Computed values

| Formula | Symmetry | Theory | Volume [Å³ per atom] | experimental value |
|---|---|---|---|---|
| cubic perovskite PbSnO3 | Pm-3m | PBE | 14 | PbSnO3 (Fd-3m): volume 15.39 Å³/atom (diffraction) |
| Al3In2N3Sb2 | Cm | PET-OMAD-S (machine-learned potential) | 18 | - |